DFT results

According to PBEsol, orthorhombic Ni4CoFe (space group Pmmm) has a magnetization M of 1.10 μB/atom.

At the WC level, tetragonal NiMnGe4 (space group P4/mmm) shows a magnetization M of 0.51 μB/atom.

At the r²SCAN level, orthorhombic NiPd5Fe6 (space group Immm) shows a magnetization M of 1.75 μB/atom.

At the PBEsol+SOC level, trigonal InCo2Ni2Pd (space group P3m1) shows a magnetization M of 0.62 μB/atom.

At the HLE17 level, rhombohedral RePbF6 (space group R-3) shows a magnetization M of 0.38 μB/atom.

At the PBEsol level, tetragonal FeSr2AsO6 (space group I4/m) (spins alternating (101) planes) shows a magnetization M of 0.00 μB/atom.

According to r²SCAN, tetragonal GaCoRhTi (space group I-4m2) has a magnetization M of 0.00 μB/atom.

According to HSE06, cubic Co5Zr (space group F-43m) (-1.2% uniaxial strain along [111]) has a magnetization M of 1.32 μB/atom.

According to HSE12, rhombohedral VCr3MgS8 (space group R3m) has a magnetization M of 0.69 μB/atom.

According to PBEsol, VCo4Ga3 (space group Cmcm) (at 2.5 GPa) has a magnetization M of 0.25 μB/atom.

At the PBEsol+SOC level, tetragonal MoCrN2 (space group P4/mmm) shows a magnetization M of 0.47 μB/atom.

According to r²SCAN, monoclinic GaAg5Mn2 (space group P2/m) has a magnetization M of 0.00 μB/atom.

According to TASK, μ-Fe7W6 has a magnetization M of 1.25 μB/atom.

At the PBEsol level, tetragonal SnGaMn6 (space group P4/mmm) (remark: not the ground state; doubtful: the cells may be in different spin or electronic states, so their differences needn't come from the stated change) shows a magnetization M of 1.01 μB/atom.

At the HSE06 level, orthorhombic PtCo (space group Pnma) shows a magnetization M of 1.29 μB/atom. Experiment gives PtCo (CuAu type, P4/mmm) a saturation moment per atom of 1 μB (0 K, ordered state).

At the PBEsol level, Tl4MnSnF12 (space group R-3m) (at 4 GPa) shows a magnetization M of 0.17 μB/atom.

At the optB88-vdW level, MnTiF6 (space group Fm-3m) (-1.5% biaxial strain in the (111) plane, other dimensions held) shows a magnetization M of 0.62 μB/atom.

According to PBEsol, tetragonal ReCoSr2O6 (space group I4/m) has a magnetization M of 0.20 μB/atom.

According to SCAN, cubic AlFe2Re (space group F-43m) (on the lattice of MnFe2Al) (remark: doubtful) has a magnetization M of 0.94 μB/atom.

At the PBEsol level, tetragonal NiK3O2 (space group P4_2/mnm) (-3% biaxial strain in the (110) plane) shows a magnetization M of 0.17 μB/atom.

At the optB86b-vdW level, cubic SnFe3 (space group Pm-3n) shows a magnetization M of 1.83 μB/atom. In experiments on SnFe3 (P63/mmc), the saturation moment per atom is 1.7 μB (single crystal, 2 K, SQUID magnetometry).

At the PBEsol level, UAu2Si2 (space group P4/nmm) (remark: not the ground state) shows a magnetization M of 0.51 μB/atom.

At the HSEsol level, monoclinic Rh3Ag2Co2 (space group Cm) (on the lattice of Co2Ag2Cu3) shows a magnetization M of 0.99 μB/atom.

According to r²SCAN, orthorhombic Ni2PtCo2Mn3 (space group Fmm2) (remark: doubtful: it relaxed to a cell whose proportions differ from the given one's by over 8%) has a magnetization M of 0.00 μB/atom.